At the HSE12s level, YCo2Sb2 [I4/mmm] shows a magnetic moment of 0.64 Bohr magnetons per atom. At the PBEsol+SOC level, FeMo [Pm-3m] shows a magnetic moment of 0.91 Bohr magnetons per atom. At the HSE06 level, Ge5Si10C [P3m1] shows a calculated VBM–CBM gap of 0.00 eV. At the r2SCAN level, RaHg2P2 [P-3m1] shows an E_f of -0.40 eV per atom. At the PET-MAD-S 1.6+D3(BJ) (machine-learned potential) level, Sn3GeS4Se4 [P2/m] (remark: without LO-TO splitting) shows a highest-frequency Γ mode without LO–TO splitting of 334 cm⁻¹. At the MACE-MPA-0+D3(BJ) (machine-learned potential) level, KTlHg2Sb2 [P-3m1] shows a compression modulus of 24 GPa. At the r2SCAN+D3(BJ) level, C11H6ClO3P [P-1] (external pressure of 1.5 GPa) shows a volume of 10.1 Å^3/atom. Experiment gives C11H6ClO3P (P-1) at ambient pressure a volume of 11.48 Å³/atom (143 K, diffraction). According to r2SCAN, Ca3AsBrCl2 [P4/mmm] has an electron band mass of 0.42 m_0.